First-principles data

[r²SCAN] Hf₂AlO [P6₃/mmc]: heat of formation = -1.42 eV per atom
[r²SCAN] Cu₂In₄SbPTe₄ [C222]: heat of formation = -0.33 eV per atom
[r²SCAN] Zn₃CdGa₂P₂N₈ [P1]: heat of formation = -0.50 eV per atom
[HSE] CrB-type HfAl [Cmcm] (remark: doubtful: it includes the strain energy of another functional's geometry): heat of formation = -0.46 eV per atom [measured: formation enthalpy -79.79 kJ/mol (direct synthesis calorimetry)]
[GGA-PBEsol] W₂Ta [Cmmm]: heat of formation = -0.10 eV per atom
[vdW-DF3-opt2] MgAl2Se4 [I-4]: heat of formation = -1.01 eV per atom
[r²SCAN] L12 Pd₃Au: heat of formation = -0.06 eV per atom
[AM05] La₆Zn₄AlSi [I4/mmm] (remark: doubtful: it includes the strain energy of another functional's geometry): heat of formation = -0.28 eV per atom
[HSE] BeZnTe₂ [I4̄2d]: heat of formation = -0.54 eV per atom
[r²SCAN] Ca2AgAlS4 [I-42m]: heat of formation = -1.53 eV per atom
[HSE] CaNiAg₄ [P6̄m2] (remark: doubtful: it includes the strain energy of another functional's geometry): heat of formation = -0.03 eV per atom
[RPA@PBEsol] full-Heusler MnPd₂Ge (remark: doubtful: it includes the strain energy of another functional's geometry): heat of formation = -0.44 eV per atom